We ran CAM-B3LYP on C8H7NO2 (space group P21) and found that its calculated band gap is 6.2 eV.
When ZrVN2 (space group P3m1) (+2% biaxial strain in the (0001) plane) is calculated with DFT (r2SCAN), the lattice strain Δd/d0 of the (0001) planes is -1.704 %.
We ran PBEsol+DMFT on CoCu (space group P3̄m1) (at 10 GPa) and found that its maximum long-time d-shell magnetic moment in the paramagnetic phase is 0.661 μ_B, its largest instantaneous d-electron local moment is 1.565 μ_B and its QP mass enhancement is 1.919.
We ran DFT (LDA) on Ca₂MgAu₄Ga₃ (space group P4̄m2) and found that its density of electronic states g(E) within roughly 0.2 eV on either side of the Fermi level is 0.445 states/eV per atom.
We ran DFT (r2SCAN) on Hf₂TiPd₂Ni₂Sb₄ (space group Pm) and found that its density of electronic states g(E) within roughly 0.4 eV on either side of the Fermi level is 0.365 states/eV per atom.
When CdMoN₂ (space group P6₃mc) (on the lattice of ZnMoN2) is calculated with SCAN, the density of electronic states g(E) within roughly 0.2 eV on either side of the Fermi level is 0.059 states/eV per atom.
When InAl₃STe₅ (space group Cm) (at 1.5 GPa) is calculated with vdW-DF-cx, the calculated direct gap Eg,dir is 0.585 eV.
We ran hybrid DFT (HSE06) on Na₃TeF (space group Pm3̄m) and found that its unit-cell parameter a is 4.691 Å, its calculated density is 3.468 g/cm^3, its mean nearest-neighbor separation is 2.540 Å, its minimum first-shell distance around Na is 2.345 Å and its d_max from Na to its first coordination shell is 2.345 Å. Measurements on Na3TeF (Pm-3m) find a = 4.703 Å (powder, X-ray diffraction).
We ran HSE12s on Cd₆Au (space group R3̄) (on the lattice of Cd6Cu) and found that its density of electronic states g(E) within roughly 0.2 eV on either side of the Fermi level is 0.300 states/eV per atom.
When Pd2CuSn (space group Fm-3m) is calculated with r2SCAN+rVV10, the density of electronic states g(E) within roughly 0.2 eV on either side of the Fermi level is 0.363 states/eV per atom and the mean Fermi velocity ⟨vF⟩ is 9.722 10⁵ m/s.
When RbHg₂GaTe₄ (space group I222) is calculated with rSCAN, the hole effective mass (harmonic mean over directions) is 1.029 m₀.
We ran HSEsol on NbCoSi (space group F4̄3m) (on the lattice of MoCoSi) and found that its net spin moment is 0.0 Bohr magnetons per atom.
We ran optB88-vdW on LaPtInO₆ (space group P312) and found that its E_form is -1.7 eV per atom.
When C₁₈H₁₀Cl₂O₂S₂ (space group P1̄) (-1.2% uniaxial strain along [100]) is calculated with LAK, the calculated band gap is 1.5 eV. In experiments on unstrained C18H10Cl2O2S2 (P-1), the optical gap is 2.08 eV (295 K, optical spectroscopy).
When SnI₃Br (space group Pmn2₁) is calculated with HSE06+D3(BJ), the calculated direct gap Eg,dir is 2.901 eV.
When Lu2CS (space group R-3m) is calculated with PET-MAD-S 1.6 (machine-learned potential), the mean atomic volume is 17 Å³ per atom.